Calculated properties

DFT (r2SCAN) predicts that monoclinic TaCuO₃ (space group C2/m) has a computed energy gap of 1.79 eV. In the lab, TaCuO3 (R-3c) shows a band gap of 2.23 eV (powder, diffuse reflectance).
hybrid DFT (HSE06) gives orthorhombic ZrGeTe₄ (space group Cmc2₁) a computed energy gap of 0.66 eV. Measurements on ZrGeTe4 (Cmc21) find an optical gap of 0.5 eV (roughly, an indirect gap, at room temperature, from a Tauc plot, on bulk flakes).
hybrid DFT (HSE06) predicts that tetragonal AlGaZnS₄ (space group I4̄) has a computed energy gap of 4.13 eV.
hybrid DFT (HSE06) predicts that orthorhombic PdCuBiSe₃ (space group P2₁2₁2₁) has a computed energy gap of 1.00 eV.
hybrid DFT (HSE06) gives Zr3SnO8 (space group P-43m) a computed energy gap of 5.82 eV.
hybrid DFT (HSE06) gives orthorhombic W₃Y₂O₁₂ (space group Pbcn) a computed energy gap of 6.18 eV.
HSEsol gives tetragonal HgAg₂SiTe₄ (space group I4̄2m) a computed energy gap of 0.67 eV.
GW (G₀W₀@r2SCAN) predicts that rock-salt MgS (space group Fm-3m) (start: r²SCAN) has a computed energy gap of 4.78 eV.
hybrid DFT (HSE06) gives monoclinic Pb₃B₂O₆ (space group C2/m) a computed energy gap of 4.00 eV.
hybrid DFT (HSE06) gives Zn3TeS2 (space group Imm2) a computed energy gap of 2.17 eV.
DFT (r2SCAN) gives cubic perovskite SnCaO₃ (space group Pm3̄m) a computed energy gap of 2.60 eV. In experiments on SnCaO3 (Pnma), the optical gap is 4.44 eV (at an unstated temperature).
HSEsol predicts that chalcopyrite AlCuTe₂ has a computed energy gap of 2.23 eV. In experiments on it, the band gap is 2.18 eV (single crystal, 80 K, absorption edge from transmission and reflection).
hybrid DFT (HSE06) predicts that orthorhombic CrSeBr (space group Pmmn) has a computed energy gap of 1.06 eV.
hybrid DFT (HSE06) gives tetragonal HgNa₂I₄ (space group I4̄2m) a computed energy gap of 2.88 eV.
DFT (r2SCAN) predicts that monoclinic RhAgTe₄ (space group P2/m) has a computed energy gap of 0.00 eV.
r2SCANh predicts that NdGaO3 (space group Pnma) (remark: 4f levels left out) has a computed energy gap of 5.58 eV. In the lab, it shows a band gap of 3.8 eV (single crystal).